Computed values

DFT-PBE gives Rb2LiFeF6 (P-3m1) an a-axis length of 6.077 Å, a c lattice constant of 5.130 Å, a crystallographic density D_x of 3.520 g cm⁻³ and a nearest-neighbor distance averaged over all atoms of 2.189 Å.
rev-vdW-DF2 predicts that ScB3N4 (Imm2) (under 3 GPa pressure) has an a-axis length of 2.636 Å, a lattice parameter b of 9.662 Å, a c lattice constant of 5.289 Å, a crystallographic density D_x of 3.289 g cm⁻³, a nearest-neighbor distance averaged over all atoms of 1.527 Å and a mean bond length between the Sc site and its 3 nearest neighbours of 1.899 Å.
DFT-PBE predicts that EuCO3 (R3m) has an a-axis length of 5.147 Å, a c lattice constant of 8.641 Å, a crystallographic density D_x of 5.327 g cm⁻³, a nearest-neighbor distance averaged over all atoms of 1.551 Å, a shortest center-to-vertex distance in the C coordination polyhedron of 1.299 Å and a longest C bond length in the first coordination shell of 1.299 Å.
PBE+U gives Mn9ZrO15 (Cm) an a-axis length of 9.418 Å, a lattice parameter b of 5.432 Å, a c lattice constant of 11.09 Å and a lattice angle β of the conventional cell of 102.5 degrees.
DFT-PBEsol predicts that Li6CdIn5 (P3m1) (-1.6% biaxial strain in the (0001) plane) has an a-axis length of 4.659 Å, a c lattice constant of 11.72 Å, a crystallographic density D_x of 5.486 g cm⁻³, a nearest-neighbor distance averaged over all atoms of 2.843 Å, a shortest center-to-vertex distance in the Cd coordination polyhedron of 2.815 Å and a longest Cd bond length in the first coordination shell of 2.878 Å.
PBE+U gives MnPt2O4 (Fd-3m) an a-axis length of 9.021 Å.
DFT-PBE predicts that HfTiCN (P4/mmm) (+2.25% isotropic strain within the (001) plane) has an a-axis length of 3.208 Å, a c lattice constant of 4.454 Å, a crystallographic density D_x of 9.143 g cm⁻³, a nearest-neighbor distance averaged over all atoms of 2.227 Å, a shortest center-to-vertex distance in the Ti coordination polyhedron of 2.227 Å and a longest Ti bond length in the first coordination shell of 2.268 Å.
DFT-PBEsol predicts that Ge3Si3N8 (P-6) has an a-axis length of 7.835 Å, a c lattice constant of 2.995 Å, a crystallographic density D_x of 4.320 g cm⁻³ and a nearest-neighbor distance averaged over all atoms of 1.766 Å.
DFT-PBEsol predicts that FePd (R-3m) has an a-axis length of 2.672 Å, a c lattice constant of 12.86 Å, a crystallographic density D_x of 10.16 g cm⁻³ and a nearest-neighbor distance averaged over all atoms of 2.641 Å.
DFT-PBE gives NiPtRu2 (P2/m) (under 12 GPa pressure) an a-axis length of 4.538 Å, a lattice parameter b of 2.657 Å, a c lattice constant of 4.588 Å, a crystallographic density D_x of 14.47 g cm⁻³, a nearest-neighbor distance averaged over all atoms of 2.629 Å and a shortest center-to-vertex distance in the Ni coordination polyhedron of 2.629 Å.
DFT-PBEsol predicts that NbTaLi2O6 (R3) (-2.25% [0001] uniaxial strain) has an a-axis length of 5.172 Å, a c lattice constant of 13.48 Å, a crystallographic density D_x of 6.121 g cm⁻³, a nearest-neighbor distance averaged over all atoms of 1.933 Å, a shortest center-to-vertex distance in the Nb coordination polyhedron of 1.900 Å and a longest Nb bond length in the first coordination shell of 2.069 Å.
DFT-PBEsol predicts that AlGa2ScN4 (P-42m) has an a-axis length of 4.579 Å, a c lattice constant of 4.516 Å, a crystallographic density D_x of 4.689 g cm⁻³ and a nearest-neighbor distance averaged over all atoms of 1.942 Å.
DFT-PBEsol gives Co3Fe (Cmmm) (+2.25% [001] uniaxial strain) an a-axis length of 4.969 Å, a lattice parameter b of 6.857 Å, a c lattice constant of 2.537 Å, a crystallographic density D_x of 8.939 g cm⁻³, a nearest-neighbor distance averaged over all atoms of 2.468 Å and a shortest center-to-vertex distance in the Fe coordination polyhedron of 2.468 Å.
DFT-PBEsol predicts that FeNi3 (R-3m) (-1% isotropic strain within the (0001) plane) has an a-axis length of 2.436 Å, a c lattice constant of 24.31 Å, a crystallographic density D_x of 9.248 g cm⁻³, a nearest-neighbor distance averaged over all atoms of 2.436 Å, a shortest center-to-vertex distance in the Fe coordination polyhedron of 2.436 Å and a longest Fe bond length in the first coordination shell of 2.465 Å.
DFT-PBE gives NiCoGeSi (Pmc21) (+3% [100] uniaxial strain) an a-axis length of 3.370 Å, a lattice parameter b of 5.846 Å, a c lattice constant of 5.205 Å, a crystallographic density D_x of 7.071 g cm⁻³, a nearest-neighbor distance averaged over all atoms of 2.309 Å and a shortest center-to-vertex distance in the Ni coordination polyhedron of 2.292 Å.
Experimentally, BiAu2 (Fd-3m) has a = 7.958 Å and a density of 15.891 g/cm³ (maldonite (Cu2Mg type), 298 K, X-ray diffraction). DFT-PBE predicts that maldonite (BiAu2) has an a-axis length of 8.080 Å, a crystallographic density D_x of 15.19 g cm⁻³ and a nearest-neighbor distance averaged over all atoms of 3.021 Å.